DFT results

According to PET-OMAD-S (machine-learned potential), ordered SnS0.2Te0.8 (#139) (-0.75% uniaxial strain parallel to [001]) has a V/N of 29.3 Å3/atom.
According to CHGNet 0.3.0 (machine-learned potential), Co2Al13Cd (#38) (biaxial ε∥ = +0.5%, (001) plane) (remark: doubtful: it relaxed to a cell whose proportions differ from the given one's by over 8%) has a strain energy of 0.190 meV/atom and a mean in-plane stress (negative in compression) of 0.319 GPa.
At the PBEsol level, SrWO3 (Pm-3m) shows a formation energy per atom of -2.48 eV per atom.
According to AM05, MgZnHgTe3 (#44) has a calculated minimum direct band gap of 0.694 eV.
According to PBE0@PBE, GeSi2O6 (#5) (uniaxial ε_[100] = -3%, ε⊥ = 0) has a calculated minimum direct band gap of 7.322 eV.
At the PET-OMat-S (machine-learned potential) level, L11 NiCu (+1.5% uniaxial strain parallel to [0001]) shows a V/N of 11.3 Å3/atom.
At the WC level, zinc-blende GeC (F-43m) (-2.25% biaxial strain in the (110) plane, other dimensions held) shows a mh* (harmonic average over directions) of 0.351 m_0, a strain energy of 18.00 meV/atom and a mean in-plane stress (negative in compression) of -11.37 GPa.
At the PBE level, Cs2Pb2Cl3Br3 (#99) (remark: doubtful: it includes the strain energy of another functional's geometry) shows a formation energy per atom of -1.49 eV per atom.
According to rev-vdW-DF2, FeBN2 (P-3m1) (at 2 GPa) has a (V − V0)/V0 of -4.134 %.
At the PBE level, high-temperature hexagonal CsCuCl3 (P63/mmc) (at 1.5 GPa) shows a (V − V0)/V0 of -7.946 %.
According to PBE+D3(BJ), tin disulfide (#194) has a ΔE (vs. I4/m phase) of 163.1 meV/atom.
According to MACE-MPA-0 (machine-learned potential), Ti4Al3C6 (#194) has a V/N of 10.8 Å3/atom.
At the PBEsol level, WCu (#166) shows a density of states N(E) averaged over approximately EF ± 0.2 eV of 0.615 states/eV per atom and an average electron speed at the Fermi level of 5.645 10⁵ m/s.
According to PBE, YScAlN3 (#12) (at 1.5 gigapascals) has a lattice parameter a of 10.66 Å, a unit cell dimension b of 3.255 Å, a length of lattice vector c of 8.876 Å, a theoretical density of 4.798 g/cm3, a ⟨dNN⟩ of 2.103 Å and a shortest center-to-vertex distance in the Y coordination polyhedron of 2.310 Å.
According to r2SCAN, Cd2SSe (R3m) has a theoretical density of 5.148 g/cm3, a ⟨dNN⟩ of 2.574 Å, a lattice parameter a of 4.247 Å, a length of lattice vector c of 41.62 Å and a mean distance d_avg of the 4 nearest atoms from the Cd site of 2.602 Å.
At the SevenNet-0 (machine-learned potential) level, wilkmanite (trinickel tetraselenide) shows a V/N of 16.9 Å3/atom. Experiment gives it a volume of 16.79 Å³/atom (diffraction).
At the PBEsol level, hafnium silicon selenide (#129) (biaxial ε∥ = +2%, (001) plane) (remark: doubtful) shows a strain energy of 9.293 meV/atom.
According to PBE, CoPt3Cu3 (#44) (biaxial ε∥ = +1.5%, (001) plane) has a calculated bandgap energy of 0.00 eV.
At the PBE level, ScBiO3 (#161) shows a V/N of 14.1 Å3/atom. Measurements on ScBiO3 (C2) find a volume of 13.73 Å³/atom (diffraction).
According to rigid-ion Morse (force field), calcium zirconate (#8) has a G_Hill of 36.55 GPa, a Young's modulus E in the Hill approximation of 98.47 GPa, a νH of 0.347, a longitudinal sound speed in the polycrystalline material of 5.918 km/s, a transverse elastic wave velocity in the polycrystal of 2.864 km/s and an elastic Debye temperature θD of 403.8 K. In experiments on CaZrO3 (Pnma), the Young's modulus is 180 GPa (ceramic).
At the PBEsol level, GaAlN2 (P4/mmm) shows a formation energy per atom of -0.75 eV per atom.
At the r2SCAN level, In3AlN2Sb2 (#35) shows a V/N of 22.2 Å3/atom.
At the revTPSS level, huntite-type LaFe3B4O12 (remark: not the ground state) shows a largest on-site spin moment of 4.094 μB.
At the PBEsol level, ordered Cd0.4Zn0.6S (#160) (biaxial ε∥ = -1%, (11-20) plane) shows a calculated minimum direct band gap of 1.364 eV.
At the PBEsol level, Ga7PAs6 (#146) shows an elastic modulus C13 of 33.71 GPa, an elastic modulus C33 of 147.2 GPa, an elastic modulus C44 of 39.65 GPa, a νH of 0.242, an empirical-model Hv of 6.732 GPa and a longitudinal sound speed in the polycrystalline material of 5.038 km/s.
At the PBE level, Rb3K3Au2O2 (#115) (-2.4% uniaxial strain parallel to [110]) shows a lattice parameter a of 5.444 Å, a length of lattice vector c of 10.96 Å, a theoretical density of 4.089 g/cm3, a ⟨dNN⟩ of 2.924 Å, a shortest center-to-vertex distance in the K coordination polyhedron of 2.654 Å and a distance from K to its farthest first-shell neighbor of 2.722 Å.
At the PBE level, TaCo2 (#227) shows a density of states N(E) averaged over approximately EF ± 0.2 eV of 1.490 states/eV per atom.
At the r2SCAN level, SnCd3Se2Te2 (#12) shows a mean distance d_avg of the 6 nearest atoms from the Cd site of 2.975 Å.
At the PBE level, zinc-blende indium phosphide (#216) shows a νH of 0.277, an empirical-model Hv of 4.730 GPa, a longitudinal sound speed in the polycrystalline material of 4.706 km/s, a transverse elastic wave velocity in the polycrystal of 2.613 km/s and an elastic Debye temperature θD of 291.1 K. Experiment gives it a Poisson's ratio of 0.37 (zincblende, single crystal, 300 K, stress and strain within (111) plane, derived from measured elastic constants, ultrasound velocity), a microindentation hardness of 540 kgf/mm², a longitudinal speed of sound of 5.13 km/s, a transverse speed of sound of 3.08 km/s and a Debye temperature of 425 K.
According to MEAM (force field), Mn3Fe3Ni4 (P4/mmm) (+1.2% uniaxial strain along [110]) has a strain energy of 0.421 meV/atom and a stress along the uniaxial loading direction (positive for tension) of 0.983 GPa.
At the LDA level, chromium ditelluride (#205) shows a magnetic moment per atom of 0.78 μ_B/atom. In experiments on CrTe2 (P-3m1), the saturation moment per atom is 0.5667 μB.
According to PBE, Ag2AuI3 (#164) (remark: doubtful: it includes the strain energy of another functional's geometry) has a formation energy per atom of -0.11 eV per atom.